Simulation summary

Measurements on V3As2 (P4/m) find a volume of 14.78 Å³/atom (diffraction). r2SCAN meta-GGA gives tetragonal V3As2 (P4/m) a volume per atom of 15 Å³ per atom.

r2SCAN meta-GGA predicts that tetragonal Sr2CuInO3S (P4/nmm) has a volume per atom of 16 Å³ per atom.

r2SCAN meta-GGA predicts that a random alloy of Cr0.25Mn0.75As (P63/mmc) has a volume per atom of 17 Å³ per atom.

r2SCAN meta-GGA predicts that a random alloy of AlN0.933Sb0.067 (P63mc) has a volume per atom of 11 Å³ per atom.

r2SCAN meta-GGA predicts that a random alloy of Sr1.3Ca0.7CuO3 (Immm) has a volume per atom of 14 Å³ per atom.

Experimentally, SnO (P4/nmm) has a volume of 17.48 Å³/atom (diffraction). r²SCAN+rVV10 gives alpha-SnO (P4/nmm) a volume per atom of 17 Å³ per atom.

Experiment gives GdScO3 (Pnma) a volume of 12.47 Å³/atom (diffraction). r2SCAN meta-GGA gives hexagonal GdScO3 (P63/mmc) a volume per atom of 14 Å³ per atom.

r²SCAN+rVV10 gives monoclinic LaC (C2/m) a volume per atom of 25 Å³ per atom.